First-principles data

| compound | symmetry | case | theory | remark | theoretical energy gap [eV] | experiment |
|---|---|---|---|---|---|---|
| orthorhombic magnesium cadmium zinc telluride Mg3Cd2Zn3Te8 | Cmm2, #35 | - | PBE0@PBE | - | 2.93 | - |
| monoclinic MnSbS2Br | C2/m, #12 | no spin | PBE | - | 0.00 | - |
| Ga2SeS | P-3m1 | - | LDA | - | 1.13 | - |
| zincblende aluminium arsenide | F-43m, #216 | +3% uniaxial strain along [001] | GW (G0W0 from PBE) | - | 1.93 | unstrained AlAs (F-43m): band gap = 2.16 eV |
| Ba3CaCl8 | Pm-3m | - | HSE06@PBE | - | 5.97 | - |
| cubic lithium silver chloride LiAg3Cl4 | P-43m, #215 | - | HSE06 | - | 3.44 | - |
| low quartz (silicon dioxide) | - | -0.5% biaxial strain in the (0001) plane | HSE06 | - | 7.46 | unstrained SiO2 (quartz, P3121): band gap = 9.0 eV (approximate) |
| PdAgAuIn | P3m1 | - | optB86b-vdW | - | 0.00 | - |
| layered lithium nickelate | R-3m, #166 | on the lattice of LiMoO2 | PBE | - | 0.00 | unstrained LiNiO2 (R-3m): band gap = 0.4 eV (powder) |
| tetragonal magnesium cadmium tin oxide MgCd2Sn3O6 | P4mm, #99 | - | LDA | - | 0.00 | - |
| RuCoNiSi6 | P3m1 | +0.75% biaxial strain in the (0001) plane | r2SCAN+rVV10 | - | 0.00 | - |
| cubic silver vanadium trioxide (AgVO3) | Fd-3m, #227 | on the lattice of AgSbO3 | PBE | - | 0.60 | - |
| tetragonal tantalum(V) oxide (Ta2O5) | I4/mmm, #139 | at 7.5 GPa | HSE06@PBE | - | 3.61 | Ta2O5 (phase not stated) at ambient pressure: band gap = 4.0 eV (approximate) |
| orthorhombic SiGe | Imm2, #44 | - | PBEsol | - | 0.36 | Si0.5Ge0.5 (alloy, amorphous): optical gap = 1.43 eV (film, hydrogenated a-Si,Ge:H, about 50 at.% Ge, magnetron sputtered, Tauc plot) |
| cubic In4Sb3P | P-43m, #215 | +1.5% uniaxial strain along [110] | PBEsol | - | 0.00 | - |
| hexagonal indium gallium telluride InGaTe2 | P-6m2, #187 | - | GW (G0W0 from PBE) | doubtful: the step to a band edge, which was taken from another method's bands, may not hold here | 0.78 | - |